Simulation summary

Q: What does DFT (LDA) give for MnGa$_2$ [P6/mmm]?
A: The net magnetic moment is 0.00 μB per atom.

Task: estimate the DFT (r2SCAN) result for Cu$_3$Sc$_3$SeS$_5$ [P31m] (keeping the Cu$_3$Al$_3$SeS$_5$ lattice).
Answer: calculated smallest direct gap 0.446 eV

Task: estimate the DFT (PBEsol) result for BaScNi2Si2 [P4mm].
Answer: density of states within about 0.2 eV of the Fermi level 0.762 states/eV per atom, shear modulus (Hill average) 27.94 GPa, Young's modulus (Hill average) 70.73 GPa, elastic constant C11 127.0 GPa, elastic constant C12 20.54 GPa and elastic constant C13 37.82 GPa

Experiment gives unstrained Sn (Fd-3m) a volume of 34.19 Å³/atom (diffraction).
Q: What does hybrid DFT (HSE06) give for α-Sn (under biaxial strain of -0.5% in the (110) plane)?
A: The volume is 35.0 Å³ per atom.

As measured, unstrained MgO (magnesia, Fm-3m) has a band gap of 7.8 eV.
Task: estimate the DFT (PBEsol) result for MgO [Fm-3m] (-2% uniaxial strain along [001]).
Answer: calculated smallest direct gap 4.712 eV

Q: What does DFT (PBEsol) give for NiAl$_4$ [R$\bar{3}$m] (keeping the AgAl$_4$ lattice)?
A: The density of states within about 0.2 eV of the Fermi level is 0.425 states/eV per atom.

Task: estimate the LDA (VWN) result for PtAlO$_2$ [R$\bar{3}$m].
Answer: calculated band gap 0.00 eV

In experiments on PbSnO3 (phase not stated) at ambient pressure, the static permittivity is 12 (ceramic, 293 K, at 1 MHz, high dielectric loss).
Q: What does DFT (r2SCAN) give for PbSnO3 [R-3] (at 9 GPa)?
A: The static dielectric constant is 13.7.

Q: What does WC give for Au$_2$Sb [Fm$\bar{3}$m]?
A: The density of states within about 0.2 eV of the Fermi level is 0.330 states/eV per atom and the mean Fermi velocity is 8.536 10⁵ m/s.

Q: What does HSE06+D3(BJ) give for HfSnS$_2$Se$_2$ [P$\bar{3}$m1]?
A: The volume is 22.6 Å³ per atom.

Task: estimate the PET-MAD-S 1.6 (machine-learned potential) result for Si$_4$GeC$_3$ [P$\bar{4}$3m] (under biaxial strain of +1.6% in the (001) plane).
Answer: lowest optical phonon at the zone centre (negative if imaginary) 227.0 cm⁻¹

Task: estimate the DFT (r2SCAN) result for SrFe2F6 [P-31m].
Answer: density 3.973 g/cm³, mean distance to the nearest neighbour 2.108 Å, lattice constant a 5.283 Å, lattice constant c 5.418 Å and mean distance from the Fe site to its 6 nearest neighbours 2.069 Å

Q: What does DFT (r2SCAN) give for ScTaO$_4$ [C2/m]?
A: The mean electron effective mass is 0.94 electron masses.

Task: estimate the SevenNet-0 (machine-learned potential) result for BaHfAs$_2$O$_8$ [C2/m] (remark: without LO-TO splitting).
Answer: highest zone-center phonon frequency 909 cm⁻¹

Task: estimate the PET-MAD-S 1.6 (machine-learned potential) result for CsHgInBr$_6$ [P312].
Answer: bulk modulus 18 GPa

Task: estimate the r2SCAN-L result for TiCu2Zn [Fm-3m].
Answer: density of states within about 0.2 eV of the Fermi level 0.441 states/eV per atom and mean Fermi velocity 4.257 10⁵ m/s